Simulation summary

Calculations on SrNiF6 (R-3m) (at 16 GPa) with DFT-HSE06 yield a V/N of 10.5 Å^3/atom. In experiments on SrNiF6 (R-3m) at ambient pressure, the volume is 12.02 Å³/atom (diffraction).

With PET-OMat-S (machine-learned potential), we obtain for AgHg2AlTe4 (I-42m) a V/N of 34.1 Å^3/atom.

Calculations on Ni8VNb3 (Immm, no. 71) with DFT-PBEsol (remark: doubtful: it relaxed to a cell whose proportions differ from the given one's by over 8%) yield a V/N of 12.4 Å^3/atom.

Calculations on IrTaSr (P4/nmm, no. 129) with PET-OMAD-S (machine-learned potential) yield a V/N of 24.6 Å^3/atom.

Calculations on Sm2O2S (P-3m1) with MACE-MPA-0 (machine-learned potential) yield a V/N of 18.0 Å^3/atom. In experiments on it, the volume is 17.64 Å³/atom (diffraction).

Calculations on Al2Cd3Se6 (R3, no. 146) with DFT (LDA) yield a V/N of 26.3 Å^3/atom.

Calculations on HfCa6S8 (Fm-3m, no. 225) with r²SCAN+D3(BJ) yield a V/N of 23.6 Å^3/atom.

With GAM, we obtain for In4PAsSb2 (R3m, no. 160) (at 0.5 GPa) a V/N of 33.0 Å^3/atom.